Calculated properties

* RuAl2 (Fddd), -1.5% uniaxial strain along [010]: PBEsol lowest optical phonon at the zone centre (negative if imaginary) 131.2 cm⁻¹
* Cr3Ge (Pm-3n), -3% biaxial strain in the (111) plane: PBEsol (remark: without LO-TO splitting) highest zone-center phonon 357 cm-1
* CdI2-type nickel(IV) oxide, +1.2% shear strain between [1-100] and [0001]: rVV10 (remark: doubtful: it relaxed to a cell whose proportions differ from the given one's by over 8%) energy relative to the unstrained cell 0.052 meV/atom, shear stress 0.136 GPa
* MnFeNi (Imm2, orthorhombic): SevenNet-0 (machine-learned potential) (remark: without LO-TO splitting) highest zone-center phonon 224 cm-1
* CsHgBrICl (P2_1/m, monoclinic): DSH calculated band gap 4.8 eV
* ZrNi2Si2 (I4/mmm), +0.75% uniaxial strain along [001]: r²SCAN lattice constant a 3.740 Å, lattice constant c 9.714 Å, density 6.472 g/cm³, mean distance to the nearest neighbour 2.383 Å, shortest distance from Zr to its first shell of neighbours 2.891 Å, longest distance from Zr to its first shell of neighbours 3.065 Å [observed: unstrained ZrNi2Si2 (I4/mmm): a = 3.75, c = 9.68 Å (diffraction)]
* MgTlBiCl6 (P312, trigonal), -2.4% biaxial strain in the (11-20) plane: r²SCAN energy relative to the unstrained cell 2.167 meV/atom, mean in-plane stress, positive in tension -0.458 GPa
* Li2CdSnBr6 (R3), -0.75% biaxial strain in the (10-10) plane: GLLB-SC calculated band gap 3.7 eV
* Al5As4Sb (I-4m2, tetragonal): rMGGAC (remark: doubtful) hole mass (harmonic mean over directions) 0.351 m_e
* SiGe (P3m1, trigonal), +4.5% biaxial strain in the (0001) plane: PET-MAD-S 1.6 (machine-learned potential) lowest optical phonon at the zone centre (negative if imaginary) 57.85 cm⁻¹
* Nb3Si5As (C2, monoclinic): HISS lowest optical phonon at the zone centre (negative if imaginary) 156.5 cm⁻¹
* BAl2P2As (I-4m2): PBEsol (remark: doubtful) mean electronic relative permittivity 10.48, long-wavelength refractive index (mean over directions) 3.238